According to DD-r2SCANH, monoclinic CdN4H8Cl2 (C2/m) has a calculated smallest direct gap of 7.805 eV and a median energy of the optical transitions of 13.75 eV.
In the lab, LiCoF4 (P21/c) shows an ordered moment of 3.62 μB (for Co, at 2 K, by neutron diffraction, on a powder). At the DFT (r2SCAN) level, orthorhombic LiCoF4 (Cmmm) (remark: not the ground state) shows a largest spin moment on one atom of 3.065 μB.
At the DFT (r2SCAN) level, tetragonal CaY2GaO (P4/mmm) shows a volume of 21 Å³/atom.
According to PET-OMAD-S (machine-learned potential), tetragonal In2Ga3As4Sb (I-4m2) (ε_[100] = -1%, uniaxial) has an energy relative to the unstrained cell of 0.549 meV/atom and a uniaxial stress, positive in tension of -0.695 GPa.
According to TASK, cubic SrHfSn2O6 (F-43m) (remark: doubtful) has a hole mass (harmonic mean over directions) of 1.057 m_e.
According to AM05, tetragonal PtRhNiAl3 (P4mm) has a density of states within about 0.4 eV of the Fermi level of 0.401 states/eV per atom.
According to optB88-vdW, monoclinic Sn4H8N2S2 (C2/c) has a mean electron effective mass of 0.71 m_e.
At the PET-OMat-S (machine-learned potential) level, cubic PtN2 (platinum pernitride) (Pa-3) (ε_[001] = +0.5%, uniaxial) shows an energy relative to the unstrained cell of 0.432 meV/atom and a uniaxial stress, positive in tension of 3.081 GPa.
According to MGGAC, monoclinic Fe2Ir4Au3 (C2/m) has a density of states within about 0.2 eV of the Fermi level of 0.785 states/eV per atom, a spin polarisation near the Fermi level of -16.96 % and a largest spin moment on one atom of 3.313 μB.
According to optB86b-vdW, cubic CaMgYTaO6 (F-43m) has a hole mass (harmonic mean over directions) of 1.135 m_e.
At the hybrid DFT (HSE06) level, BaCd3O4 (Cmmm) (remark: doubtful) shows a calculated band gap of 0.8 eV.
At the DFT (PBEsol) level, Pb3Be2S5 (C2/m) (remark: doubtful) shows a hole mass (harmonic mean over directions) of 0.385 m_e.
At the DFT (r2SCAN) level, hexagonal Sc3RuIr2Al3 (P-62m) shows a volume of 17 Å³/atom.
At the DFT (r2SCAN) level, WC (Fm-3m) (on the lattice of TaC) (remark: doubtful) shows a mean Fermi velocity of 7.086 10⁵ m/s.
According to DFT (r2SCAN), monoclinic La8Pt2Se2TeS3 (C2/m) ((100) in-plane biaxial strain of -2.25%) has a volume of 27 Å³/atom.
At the PET-OMAD-S (machine-learned potential) level, hexagonal TiNb2AlC2 (P6_3/mmc) (shear strain of +1.12% between the [1-100] and [0001] directions) shows an energy relative to the unstrained cell of 0.702 meV/atom and a shear stress of 1.538 GPa.